Calculated properties

Within mBJ, tetragonal Ca$_{2}$AlTaO$_{6}$ (space group P4/mmm) (at the lattice parameters of Pb$_{2}$AlTaO$_{6}$) is found to have a calculated E$_{gap}$ of 3.09 eV.
α-WC (external pressure of 12 GPa) was studied in PBEsol, where its calculated E$_{gap}$ equals 0.00 eV. When WC (P-6m2) at ambient pressure is measured, the band gap is 0 eV (a metal, no gap).
Within PBE0, zinc blende InP (space group F$\bar{4}$3m) (uniaxial strain ε = -1% along [110]) is found to have a calculated E$_{gap}$ of 1.98 eV. In experiments on unstrained InP (F-43m), the band gap is 1.35 eV (300 K).
Within HSE03, a 2D sheet of Sn$_{2}$Ge$_{2}$SeTe$_{3}$ (remark: doubtful: the step to a band edge, which was taken from another method's bands, may not hold here) is found to have a calculated E$_{gap}$ of 0.47 eV.
Li4Cd2SnGeS8 (space group Pm) (at 1 GPa) was studied in r²SCAN, where its calculated E$_{gap}$ equals 2.67 eV.
orthorhombic ScNbO$_{4}$ (space group Cmmm) was studied in LDA, where its calculated E$_{gap}$ equals 2.01 eV. In the lab, ScNbO4 (P2/c) shows an optical gap of 4.8 eV (from a fit with excitons, not a Tauc plot, at room temperature, by diffuse reflectance, on a powder).
Within PBE, Ba2Pd4PAs3 (space group P4mm) is found to have a calculated E$_{gap}$ of 0.00 eV.
VNbO5 (space group Pm) was studied in r2SCANh, where its calculated E$_{gap}$ equals 1.96 eV.
Within HSEsol, trigonal Cd$_{2}$Be$_{2}$S$_{3}$Te (space group P3m1) is found to have a calculated E$_{gap}$ of 0.32 eV.
trigonal Ti$_{4}$S$_{5}$Se$_{3}$ (space group P3m1) (P3m1-type order, 25% pairs of dissimilar atoms) was studied in LDA, where its calculated E$_{gap}$ equals 0.00 eV.
Within revPBE+D3(BJ), tetragonal Ba$_{8}$Sb$_{4}$OH$_{2}$ (space group I4/mmm) is found to have a calculated E$_{gap}$ of 0.61 eV.
Within r2SCAN+D3(BJ), tetragonal H$_{4}$ScNF$_{4}$ (space group I4/mcm) (external pressure of 6 GPa) is found to have a calculated E$_{gap}$ of 6.93 eV.